First-principles data

- LuNi2Si2 (space group I4/mmm): r2SCAN meta-GGA DOS within ~0.2 eV of E_F 0.567 states/eV per atom
- Ru₂CoNiAl₄ (space group Cmmm), -3% (001) biaxial strain, out-of-plane dimension fixed: r2SCAN meta-GGA DOS within ~0.2 eV of E_F 0.419 states/eV per atom, strain energy 36.66 meV per atom, half-trace of the in-plane stress tensor (compression negative) -16.53 GPa
- Co₃Fe (space group Pm3̄m): WC DOS within ~0.2 eV of E_F 1.131 states/eV per atom, avg. Fermi velocity v_F 3.115 10⁵ m/s, DOS spin polarization near E_F -47.97 %, highest spin magnetic moment among all atomic sites 2.546 μB
- TiTa₂NbN₄ (space group R3m), at p = 6 GPa: DFT-LDA DOS within ~0.2 eV of E_F 0.426 states/eV per atom
- L12 Ni₃Mn (space group Pm3̄m): DFT (PBEsol) DOS within ~0.2 eV of E_F 1.051 states/eV per atom, DOS spin polarization near E_F 3.77 %, highest spin magnetic moment among all atomic sites 3.243 μB [experiment: ordered moment = 3.2 μB (for Mn, ordered alloy)]
- B2 MgAg (space group Pm3̄m): DFT (PBEsol) DOS within ~0.2 eV of E_F 0.280 states/eV per atom, avg. Fermi velocity v_F 12.72 10⁵ m/s, G_H 31.96 GPa, Young's modulus (Voigt–Reuss–Hill average) 83.67 GPa, elastic constant C11 91.08 GPa, elastic constant C12 63.89 GPa [experiment: C11 = 83.8 GPa (single crystal, 300 K, ultrasonic pulse-echo), C12 = 57.65 GPa (beta', single crystal, 200 K)]
- InH2F (space group P4/mmm), -1.5% biaxial strain in the (001) plane, other dimensions held: rSCAN DOS within ~0.2 eV of E_F 0.056 states/eV per atom
- Li₆CSe (space group P6̄m2), lattice parameters set to Li₆CS values: DFT (PBE) DOS within ~0.2 eV of E_F 0.106 states/eV per atom
- TaWMoRu (space group F4̄3m), biaxial ε_∥ = +2%, (001) plane: DFT (PBE) DOS within ~0.2 eV of E_F 0.830 states/eV per atom, avg. Fermi velocity v_F 3.598 10⁵ m/s, strain energy 18.09 meV per atom, half-trace of the in-plane stress tensor (compression negative) 8.826 GPa
- TaNbMoP₃ (space group P3m1), biaxial ε_∥ = +1%, (0001) plane: DFT (PBEsol) DOS within ~0.2 eV of E_F 0.371 states/eV per atom, strain energy 2.553 meV per atom, half-trace of the in-plane stress tensor (compression negative) 2.920 GPa
- Hf₂ZrWC₄ (space group C2/m): LAK DOS within ~0.2 eV of E_F 0.277 states/eV per atom
- AuAg₂Sb₂ (space group Aea2): DFT (PBEsol) (remark: doubtful) DOS within ~0.2 eV of E_F 0.282 states/eV per atom
- LiCaAlP₂ (space group Pmmm), biaxial ε_∥ = -2.25%, (001) plane: PBEsol+D3 DOS within ~0.2 eV of E_F 0.490 states/eV per atom
- Hf3NbN4 (space group C2/m), +2.4% biaxial strain in the (010) plane: DFT (PBE) DOS within ~0.2 eV of E_F 0.323 states/eV per atom, strain energy 20.16 meV per atom, half-trace of the in-plane stress tensor (compression negative) 11.08 GPa
- GdCuSn (space group P6₃mc), [11̄00] axis strained by +2%, remaining dimensions unchanged: DFT (PBEsol) (remark: doubtful) DOS within ~0.2 eV of E_F 0.207 states/eV per atom, DOS spin polarization near E_F 28.41 %
- Ni₄GeSi₃ (space group Amm2), +1.5% (001) biaxial strain, out-of-plane dimension fixed: r2SCAN meta-GGA DOS within ~0.2 eV of E_F 0.283 states/eV per atom, strain energy 5.705 meV per atom, half-trace of the in-plane stress tensor (compression negative) 5.060 GPa
- B32 NaTl, biaxial ε_∥ = +3%, (110) plane: DFT (PBE) DOS within ~0.2 eV of E_F 0.452 states/eV per atom, avg. Fermi velocity v_F 6.311 10⁵ m/s, strain energy 5.283 meV per atom, half-trace of the in-plane stress tensor (compression negative) 0.890 GPa
- CuRuRhNiAl₄ (space group Pmm2): DFT (PBEsol) DOS within ~0.2 eV of E_F 0.457 states/eV per atom
- CuAg₂Sn (space group Fm3̄m): DFT (PBE) DOS within ~0.2 eV of E_F 0.224 states/eV per atom, avg. Fermi velocity v_F 11.59 10⁵ m/s, elastic constant C11 74.62 GPa, elastic constant C12 85.64 GPa, elastic constant C44 32.74 GPa, intraband plasma frequency ω_p (isotropic average) 6.587 eV
- hcp Mg: revPBE DOS within ~0.2 eV of E_F 0.404 states/eV per atom, avg. Fermi velocity v_F 9.360 10⁵ m/s, G_H 20.08 GPa, Young's modulus (Voigt–Reuss–Hill average) 50.81 GPa, elastic constant C11 59.92 GPa, elastic constant C12 24.07 GPa [experiment: shear modulus = 17 GPa (298 K, annealed), Young's modulus = 44 GPa (hcp), C11 = 60 GPa (hcp, single crystal), C12 = 24.9 GPa (single crystal)]
- Li5TiNAs2 (space group P4/mmm): r2SCAN meta-GGA (remark: doubtful: the k-mesh, or the interpolation on it, may be too coarse) DOS within ~0.2 eV of E_F 0.100 states/eV per atom
- TaNbN (space group P4/nmm): LAK DOS within ~0.2 eV of E_F 0.508 states/eV per atom
- CoTi (space group Pm3̄m): WC (remark: not the ground state) DOS within ~0.2 eV of E_F 1.060 states/eV per atom, DOS spin polarization near E_F 16.27 %, highest spin magnetic moment among all atomic sites 0.726 μB
- Sr2TiRuO6 (space group I4/m), +0.8% biaxial strain in the (001) plane: AM05 DOS within ~0.2 eV of E_F 0.344 states/eV per atom, DOS spin polarization near E_F -28.51 %, highest spin magnetic moment among all atomic sites 1.264 μB
- Zr2CN (space group P4/mmm), on the lattice of Ti2CN: DFT (PBEsol) DOS within ~0.2 eV of E_F 0.221 states/eV per atom, avg. Fermi velocity v_F 8.324 10⁵ m/s
- ZrTi₂N₃ (space group P3̄m1), [0001] axis strained by +1.5%, remaining dimensions unchanged: DFT (PBE) DOS within ~0.2 eV of E_F 0.386 states/eV per atom, strain energy 3.184 meV per atom, longitudinal stress in uniaxial tension (+) or compression (−) 6.495 GPa
- ZrGe (space group Fm-3m): DFT (PBEsol) DOS within ~0.2 eV of E_F 0.251 states/eV per atom, avg. Fermi velocity v_F 4.675 10⁵ m/s, G_H 49.90 GPa, Young's modulus (Voigt–Reuss–Hill average) 131.5 GPa, elastic constant C11 290.4 GPa, elastic constant C12 34.88 GPa
- TaPF (space group P3m1): PBE+D3(BJ) DOS within ~0.2 eV of E_F 0.636 states/eV per atom, avg. Fermi velocity v_F 3.798 10⁵ m/s
- Y2PtSnO6 (space group R-3): LAK DOS within ~0.2 eV of E_F 0.571 states/eV per atom
- WMoReS₆, free-standing 2D crystal, uniaxially strained in-plane by +2.4%, normal to a shortest lattice vector, remaining dimensions unchanged: DFT (PBEsol) DOS within ~0.2 eV of E_F 0.446 states/eV per atom, strain energy 4.742 meV per atom, σ_2D (uniaxial, tensile positive) 2.413 N/m
- HfZrW₄ (space group F4̄3m): DFT (PBE) DOS within ~0.2 eV of E_F 0.427 states/eV per atom
- YSe (space group Fm3̄m), lattice parameters set to YTe values: DFT-LDA DOS within ~0.2 eV of E_F 0.631 states/eV per atom, avg. Fermi velocity v_F 6.951 10⁵ m/s